Crystal & Space group & System & measured & Functional & Remark & Mean atomic volume [Å³ per atom] \\
\hline
NiCoMn2 & P2/m & biaxial ε∥ = -1.2%, (001) plane & - & MEAM (force field) & - & 11.4 \\
Zn3SSeTe & P3m1 & biaxial ε∥ = -1.5%, (0001) plane & - & PBE+D3(BJ) & - & 22.8 \\
Cd2LiGe & F-43m & at 1.5 GPa & - & PET-MAD-S 1.6 (machine-learned potential) & - & 18.9 \\
GeSi3 & R3m & - & - & GFN1-xTB (tight binding) & - & 22.5 \\
Mo7W & Im-3m & -1% uniaxial strain along [001] & - & EAM (force field) & - & 15.6 \\
Al9Nb3Ti4 & P4/mmm & biaxial ε∥ = -1%, (001) plane & - & revTPSS & - & 15.9 \\
ZrSrO3 & P4mm & - & ZrSrO3 (Pnma): volume = 13.79 Å³/atom (diffraction) & DFT-PBE & - & 14.5 \\
Sn5Ge11 & Pm & biaxial ε∥ = +1.6%, (001) plane & - & PET-OMat-S (machine-learned potential) & - & 28.5 \\
TiMoCo & Ima2 & +2.4% biaxial strain in the (100) plane & - & r2SCAN+rVV10 & - & 14.3 \\
Ti2Zr2Si3Ge & Pm & biaxial ε∥ = -1.2%, (100) plane & - & PET-OMat-S (machine-learned potential) & - & 16.5 \\
Pr2CN2O2 & P-3m1 & +1.5% [11-20] uniaxial strain & - & SevenNet-0 (machine-learned potential) & - & 16.4 \\
CuSnPF & P4/mmm & - & - & PET-MAD-S 1.6 (machine-learned potential) & - & 17.4 \\
TiN & - & biaxial ε∥ = +2.25%, (001) plane & unstrained TiN (Fm-3m): volume = 9.51 Å³/atom (diffraction) & DFT-PBE & - & 9.9 \\
NiPb3P4 & I-42m & - & - & MACE-MPA-0 (machine-learned potential) & - & 26.1 \\
GaAlO3 & R3m & - & - & DFT-r2SCAN & - & 10.8 \\
Ni5Ge3 & C2/c & at 15 GPa & - & PW91 & - & 11.7 \\
ZnBeSe2 & P3m1 & - & - & DFT-PBE & - & 20.5 \\
WMoZrHf3N6 & R3 & biaxial ε∥ = +1.2%, (0001) plane & - & DFT-r2SCAN & - & 11.5 \\
tetragonal ZrOS & P4/nmm & -1.5% biaxial strain in the (001) plane & unstrained ZrOS (P213): volume = 15.40 Å³/atom (diffraction) & DFT (LDA) & - & 12.9 \\
HfZr3Se8 & Cmmm & - & - & DFT-r2SCAN & - & 23.6 \\
TaWMoRu & F-43m & +1% biaxial strain in the (001) plane & - & AM05 & - & 15.5 \\
wurtzite ZnTe & - & at 2 GPa & ZnTe (P63mc) at ambient pressure: volume = 27.59 Å³/atom (diffraction) & DFT (LDA) & - & 25.8 \\
LuFe6Ge3Si3 & P-6m2 & spins alternating (0001) planes & - & DFT-PBEsol & - & 12.7 \\
GeTaCSn & Pmm2 & - & - & PET-OMat-S (machine-learned potential) & doubtful: it relaxed to a cell whose proportions differ from the given one's by over 8% & 20.1 \\
YInAl2N4 & Pmm2 & - & - & PET-MAD-S 1.6+D3(BJ) (machine-learned potential) & - & 10.9 \\
Ba2HfRuO6 & P4/mmm & +0.8% biaxial strain in the (001) plane & - & SevenNet-0 (machine-learned potential) & not the ground state & 14.3 \\
NbTaLi2O6 & R-3 & +1.5% [1-100] uniaxial strain & - & SevenNet-l3i5 (machine-learned potential) & - & 11.1 \\
Mn2BiSbO6 & R3 & - & - & DFT-PBE & - & 12.8 \\
Ni2Ru & Amm2 & - & - & DFT (LDA) & - & 11.2 \\
PbTi2SnO6 & R32 & - & - & SevenNet-l3i5 (machine-learned potential) & - & 12.4 \\
HgPbF3 & R3c & - & - & DFT-r2SCAN & - & 17.4 \\
trigonal Se & - & biaxial ε∥ = +1%, (0001) plane & unstrained Se (P3121): volume = 27.26 Å³/atom (diffraction) & MACE-MPA-0+D3(BJ) (machine-learned potential) & - & 29.1 \\